compound	space group	system	functional	volume [Å³ per atom]	expt.
Lu5Cr2In2Al2	Pbam, no. 55	-	DFT (PBE)	22	-
ordered InAs0.2Sb0.8	P4/mmm, no. 123	-	DFT (LDA)	24	-
Cd3In2SiO8	Cm, no. 8	+1% biaxial strain in the (100) plane	DFT (PBE)	14	-
ordered ZnS0.5Se0.5	R3m, no. 160	-	PET-OMAD-S (machine-learned potential)	21	-
Mo2NbN3	P-6, no. 174	-	DFT (PBEsol)	11	-
ordered Ba0.5Sr0.5TiO3	Amm2, no. 38	-	MACE-MPA-0 (machine-learned potential)	13	-
PbSnSe2	R-3m, no. 166	+1.2% uniaxial strain along [11-20]	DFT (PBE)	29	-
FeNiB2	Amm2, no. 38	+1.2% uniaxial strain along [010]	PET-OMat-S (machine-learned potential)	8	-
TiTaWN3	Pm, no. 6	at 4.5 GPa	optB88-vdW	10	-
PbBiSbTe4	I-4m2, no. 119	at 3 GPa	PET-OMat-S (machine-learned potential)	34	-
Al5NP2As2	R3m, no. 160	-	DFT (PBEsol)	19	-
IrPt2NiSi4	Pm, no. 6	+3% biaxial strain in the (100) plane	DFT (LDA)	14	-
Zr4CN2	I4/mmm	+3% uniaxial strain along [110]	DFT (PBEsol)	14	-
strontium titanium trioxide	Imma, no. 74	-	DFT (PBEsol)	12	SrTiO3 (Pm-3m): volume = 11.91 Å³/atom (diffraction)
antifluorite dilithium telluride	-	+2.25% uniaxial strain along [001]	PBEsol+D3(BJ)	22	unstrained Li2Te (Fm-3m): volume = 22.93 Å³/atom (diffraction)
fluorite-type nickel disilicide	-	-	DFT (PBEsol)	13	volume = 13.17 Å³/atom (diffraction)
ordered Se1.5S5.5As	P-1, no. 2	-	PET-OMat-S+D3(BJ) (machine-learned potential)	22	-
Sc2YN3	I4/mmm, no. 139	-	DFT (PBE)	13	-
Ba2H6CoO6	P21/c, no. 14	-	SevenNet-l3i5 (machine-learned potential)	11	volume = 10.73 Å³/atom (298 K, diffraction)
ordered Ga0.5Al0.5Sb	P-4m2, no. 115	-	PET-OMAD-S (machine-learned potential)	29	-
Pb2SnTiO6	P4/mmm, no. 123	-	DFT (LDA)	13	-
ordered PbSe0.875Te0.125	C2/m, no. 12	-	DFT (r2SCAN)	30	-
ordered Zn0.5Hg0.5La2Se4	I-4, no. 82	-	DFT (PBE)	32	-
nickel monogermanide	Pm-3m, no. 221	-	PET-OMAD-S (machine-learned potential)	13	NiGe (Pnma): volume = 13.40 Å³/atom (diffraction)